Computed values

Pt3Sn2S2 in R-3m by PET-OMat-S (machine-learned potential) (remark: without LO-TO splitting) => highest zone-center phonon frequency 379 cm⁻¹
K3RbCdAs2 in R3m by r²SCAN => volume 39.6 Å³ per atom
w-BN, +0.5% biaxial strain in the (11-20) plane by r2SCAN+D3(BJ) => volume 5.9 Å³ per atom [experimental value: unstrained BN (F-43m): volume 5.91 Å³/atom (diffraction)]
Ta2VC3 in No. 164 by HSE => lowest optical phonon at the zone centre (negative if imaginary) 105.4 cm⁻¹
MgAl2S4 in No. 111 by MS2 => formation energy -1.33 eV per atom
LiCa2AgCl6 in R3 by PET-MAD-S 1.6 (machine-learned potential) => bulk modulus 33 GPa
Au3Pd2 in No. 71 by EAM (force field) => bulk modulus 175 GPa
CaN6 in No. 11 by r²SCAN => volume 13.0 Å³ per atom